Calculated properties

compound	symmetry	case	functional	V/N [A^3/atom]	observed
CaZnSe2	P3m1	-	DFT (PBE)	29.5	-
WMoCSi	P3m1	-	PET-MAD-S 1.6 (machine-learned potential)	12.5	-
AlBPSb	P3m1	+2.4% [0001] uniaxial strain	PBEsol+SOC	19.7	-
galena (PbS)	-	-	WC	26.1	volume = 25.98 Å³/atom (200 K, diffraction)
NbSiAs	P4/nmm	biaxially strained by -3.6% in the (001) plane	DFT (PBE)	15.5	unstrained NbSiAs (P4/nmm): volume = 16.04 Å³/atom (diffraction)
BaAgSb	P6$_3$/mmc	-	DFT (PBEsol)	30.3	volume = 30.99 Å³/atom (diffraction)
D022 TiAl3	I4/mmm	-	DFT (PBE)	15.9	-
AlB$_3$N$_4$	P-43m	-	GFN1-xTB (tight binding)	7.2	-